Simulation summary

## YVOSe<sub>2</sub> (C2/m, no. 12)
r²SCAN results
net magnetization: 0.4 μB per atom

## NbAu<sub>2</sub> (P6/mmm, no. 191)
optB86b-vdW results
remark: without LO-TO splitting
highest phonon wavenumber at q = 0 (without LO–TO splitting): 173 cm-1

## Zr<sub>2</sub>VC<sub>2</sub>N (P-3m1, no. 164)
HSE06 results
theoretical band-gap energy: 0.0 eV

## Ag<sub>2</sub>InSn (Amm2, no. 38)
r²SCAN results
theoretical band-gap energy: 0.0 eV

## Zn<sub>3</sub>BN<sub>3</sub> (P4/mmm, no. 123)
r²SCAN results
remark: without LO-TO splitting
highest phonon wavenumber at q = 0 (without LO–TO splitting): 1755 cm-1

## ZrSi2-type HfSi<sub>2</sub>
PET-OMat-S (machine-learned potential) results
V/N: 16 A^3/atom
lab value: volume = 16.23 Å³/atom (diffraction)

## B<sub>2</sub>NAs (I-42d, no. 122), lattice fixed to that of B<sub>2</sub>NP
DSH results
theoretical band-gap energy: 3.2 eV

## Gd2Ru3Pt (R-3m)
PBEsol+U+SOC results
net magnetization: 2.3 μB per atom

## MnBeGeSiAs4 (I-4)
PBEsol+SOC results
largest single-site spin moment (m<sub>max</sub>): 3.991 μ_B
magnitude of the largest atomic orbital magnetic moment: 0.011 μ_B

## LiCdSeI (R3m, no. 160)
r²SCAN-L results
effective mass of electrons: 0.18 m₀

## ZrAuIn (P6<sub>3</sub>mc, no. 186)
PBEsol results
V/N: 20 A^3/atom

## BaFe<sub>2</sub>PAs (I4mm, no. 107), ε_[100] = +0.75%, uniaxial
PBEsol+DMFT results
theoretical band-gap energy: 0.0 eV

## Ba<sub>2</sub>OsBiO<sub>6</sub> (R-3, no. 148), ε_[1-100] = +1.5%, uniaxial
r²SCAN results
remark: not the ground state
largest single-site spin moment (m<sub>max</sub>): 1.628 μ_B
strain-induced change in total energy: 0.960 meV/atom
uniaxial stress (+ tensile, − compressive): 1.713 GPa

## HfPdCuSi<sub>2</sub> (I-4m2, no. 119)
AM05 results
DOS within ~0.2 eV of E<sub>F</sub>: 0.266 states/eV per atom

## SnWO5 (Amm2), on the lattice of IrWO5
MACE-MPA-0 (machine-learned potential) results
softest optical mode frequency at q = 0 (negative if unstable): 16.88 cm-1

## Mg<sub>3</sub>Hg<sub>2</sub>SSe<sub>4</sub> (R3m, no. 160)
r²SCAN results
formation energy from the elements: -1.0 eV per atom

## KAgSbCl<sub>6</sub> (C2, no. 5)
LDA results
remark: doubtful: it relaxed to a cell whose proportions differ from the given one's by over 8%
DOS within ~0.2 eV of E<sub>F</sub>: 0.780 states/eV per atom

## LiAlS2 (P-3m1)
PET-OMAD-S (machine-learned potential) results
softest optical mode frequency at q = 0 (negative if unstable): 193.7 cm-1

## AlTlSb<sub>2</sub> (I-42d, no. 122)
LDA results
stiffness matrix element C44: 31.50 GPa
Poisson's ratio (Hill): 0.281
longitudinal sound velocity v<sub>l</sub> (polycrystalline): 3.572 km s⁻¹
isotropic aggregate V<sub>S</sub>: 1.972 km s⁻¹
Debye temperature from elastic constants: 206.6 K

## LaNbS4 (I41/a)
r²SCAN+D3(BJ)-ATM results
remark: doubtful: it includes the strain energy of another functional's geometry
formation energy from the elements: -1.6 eV per atom

## ScBiSe<sub>2</sub>Cl<sub>2</sub> (Cm, no. 8)
r²SCAN+D3(BJ) results
effective mass of electrons: 0.76 m₀

## α-SnS (Pnma), -2% uniaxial strain along [001]
r²SCAN results
softest optical mode frequency at q = 0 (negative if unstable): 37.55 cm-1
average lattice thermal conductivity at 300 K: 2.583 W/(m·K)
mean κ<sub>lat</sub> of the monoisotopic crystal at T = 300 K: 2.644 W/(m·K)
lab value: unstrained SnS (Pnma): thermal conductivity = 1.918 W/(m K) (polycrystal, 99% dense, 323 K, total conductivity from thermal diffusivity)

## NiCuSn (I4/mmm), on the lattice of AgCuSn
PBEsol results
mean distance to the closest neighbouring atom: 2.615 Å
mean bond length between the Ni site and its 9 nearest neighbours: 2.757 Å

## WPd<sub>2</sub>Ag (P4/mmm, no. 123)
MACE-MPA-0 (machine-learned potential) results
G<sub>VRH</sub>: 62.51 GPa
polycrystalline Young's modulus (Hill): 165.8 GPa
stiffness matrix element C11: 286.1 GPa
stiffness matrix element C12: 100.9 GPa
stiffness matrix element C13: 115.0 GPa
stiffness matrix element C33: 208.5 GPa

## CoSi (Pnma, no. 62), ε_[010] = -0.5%, uniaxial
GFN1-xTB (tight binding) results
remark: doubtful: it relaxed to a cell whose proportions differ from the given one's by over 8%; without LO-TO splitting
highest phonon wavenumber at q = 0 (without LO–TO splitting): 412 cm-1
lab value: unstrained CoSi (B20 cubic, P213): highest zone-centre phonon = 423.4 cm⁻¹ (single crystal, 40 K, inelastic neutron scattering)

## Cs<sub>2</sub>MoBr<sub>5</sub> (P4/mmm, no. 123)
PBEsol results
remark: not the ground state
net magnetization: 0.4 μB per atom

## BaFeCoP<sub>2</sub> (I-4m2, no. 119)
MACE-MPA-0 (machine-learned potential) results
stiffness matrix element C44: 49.93 GPa
Poisson's ratio (Hill): 0.280
longitudinal sound velocity v<sub>l</sub> (polycrystalline): 5.277 km s⁻¹
isotropic aggregate V<sub>S</sub>: 2.919 km s⁻¹
Debye temperature from elastic constants: 369.0 K

## LiMn<sub>3</sub>S<sub>4</sub>F<sub>2</sub> (P-3m1, no. 164)
HSE06 results
DOS within ~0.2 eV of E<sub>F</sub>: 0.135 states/eV per atom
DOS spin polarization near E<sub>F</sub>: 100 %
largest single-site spin moment (m<sub>max</sub>): 4.289 μ_B

## alpha-HfNBr
HSE06+D3(BJ) results
largest normal-mode wavenumber at the simulation cell's Brillouin-zone center: 814.6 cm-1

## ordered CdBr<sub>1.5</sub>Cl<sub>1.5</sub> (C2, no. 5), pressurized to 0.5 GPa
PBEsol results
remark: without LO-TO splitting
highest phonon wavenumber at q = 0 (without LO–TO splitting): 262 cm-1

## Sr<sub>2</sub>GeO<sub>4</sub> (Ama2, no. 40)
SevenNet-l3i5 (machine-learned potential) results
V/N: 16 A^3/atom

## InGaAlP<sub>2</sub>As (Cm, no. 8)
PBEsol results
remark: doubtful
ε<sub>s</sub>: 13